DFT results

* Al2GaP2Sb (#44), on the lattice of GaAl2P2As: HSE06@PBE computed energy gap 1.4 eV
* Br4InNa (#156), -1.5% uniaxial strain along [11-20]: HSE06 computed energy gap 0.4 eV
* low quartz (O2Si), +1% uniaxial strain along [0001]: PBE0@PBE computed energy gap 8.4 eV; vs observed: unstrained O2Si (quartz, P3121): band gap = 9.0 eV (approximate)
* AgAlCoIr (#216): PBE computed energy gap 0.0 eV
* Sn2ZnF6 (Immm): rev-vdW-DF2 computed energy gap 3.0 eV
* ferroelectric LiNbO3 (R3c): HSE06@PBE computed energy gap 5.5 eV; vs observed: band gap = 4.0 eV (approximate value)
* ordered Cd0.5Zn0.5O (#156), -0.75% biaxial strain in the (0001) plane: PBE computed energy gap 0.0 eV
* AlCdCuO3 (#156), at 8 GPa: r²SCAN computed energy gap 0.0 eV
* SrMnSbF (P4/nmm), +1.5% biaxial strain in the (001) plane: r²SCAN computed energy gap 1.0 eV
* C15 LaPt2: r²SCAN computed energy gap 0.0 eV; vs observed: band gap = 0 eV (a metal, no gap)
* ordered Ba0.5Sr0.5ZrO3 (#123): PBE0@PBE computed energy gap 5.8 eV
* PbCd2SeTe2 (Cm): r²SCAN computed energy gap 1.2 eV
* ordered Hf0.5Zr0.5Ni3 (#187), -1.5% biaxial strain in the (10-10) plane: vdW-DF-C09 computed energy gap 0.0 eV
* Bi4O4SeTe (#65): PW91 (remark: doubtful: the gap is so narrow that the bands may be crossed or inverted) computed energy gap 0.1 eV
* AgCsF3 (#140), -2.4% biaxial strain in the (100) plane: r²SCAN computed energy gap 0.0 eV
* AgCuIn (#74): PW91 computed energy gap 0.0 eV